Mg2BeSe3 (Cmc21) / DD-r2SCANH with spin-orbit coupling / difference between the lowest direct and fundamental band gaps (E_dir − Eg) in DD-r2SCANH 0.00 eV
AgB₂Li₃ (#156) / r²SCAN / cell volume per atom 13.3 Å³/atom
LiBi (P4/mmm), no spin / r²SCAN / cell volume per atom 23.9 Å³/atom
Co₃Fe₄Ir (#229) / r²SCAN / formation energy per atom -0.20 eV/atom
β-As₂Ni₂O₇ (#12) / r²SCAN / cell volume per atom 11.5 Å³/atom; vs observed: As2Ni2O7 (P1): volume = 11.44 Å³/atom (295 K, diffraction)
AsCoFe (#62) / GGA-PBE / formation energy per atom -0.13 eV/atom
rock-salt CoO (Fm-3m) / r2SCAN+U / spontaneous magnetization 0.00 T / min(E_non-FM) − EFM -69.2 meV per magnetic atom
Au₂BaSe₄Sn (#23) / GGA-PBE / ρ 6.55 g/cm^3 / E_hull (compound itself excluded from the hull) -17 meV per atom / atomization energy per atom 3.43 eV/atom
AlLiO₂ (#33) / r²SCAN / cell volume per atom 10.1 Å³/atom; vs observed: AlLiO2 (P41212): volume = 10.52 Å³/atom (diffraction)
CdS₄Ta₂ (#156) / r2SCAN+rVV10 / formation energy per atom -1.04 eV/atom
Cs2CoO2 (C2/c) / r²SCAN / magnetization M 0.00 μ_B/atom
NiAs-type SbTi / PBE, from the elastic constants / polycrystalline longitudinal sound velocity 4.87 km s⁻¹ / vt (polycrystal) 2.66 km s⁻¹ / θD from the elastic constants Cij 302 K
CsBeAsO4 (F-43m) / r²SCAN / r2SCAN electronic dielectric constant 2.68
Al₂H₈Mg (#1) / r2SCAN+rVV10 / calculated minimum direct band gap 3.73 eV
CsF₆Nb (#148) / r2SCAN0 / formation energy per atom -3.50 eV/atom
CrF₆Na₃ (#225) / r2SCAN+U / formation energy per atom -2.99 eV/atom
CdNaSb (#62) / r²SCAN / cell volume per atom 26.9 Å³/atom
CrFO (#31) / r2SCAN+rVV10 / ρ 4.65 g/cm^3 / E_hull (compound itself excluded from the hull) 50 meV per atom / atomization energy per atom 5.22 eV/atom
Cl₂OW (#176) / r2SCAN+rVV10 / cell volume per atom 24.5 Å³/atom
pyrochlore O₃PbRu, no spin / r2SCAN+rVV10 / cell volume per atom 13.2 Å³/atom
Th3IrAs2 (P4/nmm) / r²SCAN / cell volume per atom 26.6 Å³/atom
IrMgO₆Sr₂ (#87) / r²SCAN / calculated minimum direct band gap 0.63 eV
AuCuF₇ (#74) / GGA-PBE / ρ 4.44 g/cm^3 / E_hull (compound itself excluded from the hull) -29 meV per atom / atomization energy per atom 2.75 eV/atom
Br₆LiTl₂V (#12) / r2SCAN+rVV10 / site magnetic moment (max.) 1.80 μ_B / spontaneous magnetization 0.00 T